DFT results

At the r2SCAN meta-GGA level, Cs3AuO [P63/mmc] shows a volume of 37.8 Å^3/atom. In the lab, it shows a volume of 37.49 Å³/atom (diffraction).
According to HSE06 hybrid DFT, LiOsF6 [R-3, rhombohedral] has a volume of 14.0 Å^3/atom.
At the SevenNet-0 (machine-learned potential) level, Hg3Be2Se5 [R3m] shows a volume of 25.0 Å^3/atom.
At the DFT (PBEsol) level, Zn2STe [P3m1] (+2.4% biaxial strain in the (11-20) plane) shows a volume of 24.1 Å^3/atom.